* CaZn$_{2}$Sb$_{2}$ (P-3m1), at a pressure of 6 GPa: r2SCAN calculated bandgap energy 0.2 eV; vs experiment: CaZn2Sb2 (P-3m1) at ambient pressure: band gap = 0.26 eV (polycrystal, thermal gap from the Seebeck maximum)
* NaNbS$_{2}$ (P6$_{3}$/mmc): optB88-vdW calculated bandgap energy 0.6 eV
* rock-salt CdS (Fm-3m): GW (G0W0 from PBE) calculated bandgap energy 1.3 eV; vs experiment: CdS (phase not stated): band gap = 2.4 eV (bulk macrocrystals)
* Mg3Sb2 (P-3m1): PBE (remark: doubtful: the gap is so narrow that the bands may be crossed or inverted) calculated bandgap energy 0.1 eV; vs experiment: band gap = 0.82 eV (0 K)